Calculated properties

crystal; symmetry; observed; theory; remark; result
BaSO4; Pnma; a = 8.88 Å (oP24, on the paper's own axes); RPBE; -; "lattice parameter a 9.143 Å; cell length b 5.692 Å; c 7.398 Å"
B1 YbAs; -; a = 5.698 Å (NaCl type); PBEsol; -; lattice parameter a 5.697 Å
palmierite-type Sr3(PO4)2; -; a = 5.39, c = 19.785 Å (diffraction); vdW-DF3-opt2; -; "lattice parameter a 5.381 Å; c 19.792 Å"
CrCl2; Pnnm; a = 6.624, b = 5.974, c = 3.488 Å (X-ray powder diffraction, on the paper's own axes); PBE; -; "lattice parameter a 6.388 Å; cell length b 7.058 Å; c 3.404 Å"
orthorhombic α-CuSCN; -; a = 6.662, b = 10.994, c = 7.224 Å (diffraction, on the paper's own axes); PBE0; -; "lattice parameter a 6.744 Å; cell length b 11.006 Å; c 7.317 Å"
CaB3O3(OH)5·4H2O; P21/c; -; optB86b-vdW; it relaxed far from the starting structure; "lattice parameter a 8.339 Å; cell length b 11.357 Å; c 10.907 Å; unit cell parameter beta 113.22 °"
Pd2ZrGa; Fm-3m; a = 6.375 Å (polycrystal, powder XRD); MS2; -; lattice parameter a 6.385 Å
Li3NiCoMnO6; C2; -; vdW-DF2; -; "lattice parameter a 5.099 Å; cell length b 8.829 Å; c 5.105 Å; unit cell parameter beta 109.56 °"
Hf3Si2; P4/mbm; a = 6.988, c = 3.675 Å (X-ray diffraction); r2SCAN0; -; "lattice parameter a 6.992 Å; c 3.669 Å"
CdCl2-type CoCl2; -; a = 3.553, c = 17.39 Å (CdCl2 type); HSEsol; -; "lattice parameter a 3.525 Å; c 18.421 Å"
B1 YS; -; a = 5.489 Å (powder X-ray diffraction); r2SCANh; -; lattice parameter a 5.518 Å
rock-salt KF; -; a = 5.344 Å (NaCl structure, 298 K); BEEF-vdW; -; lattice parameter a 5.493 Å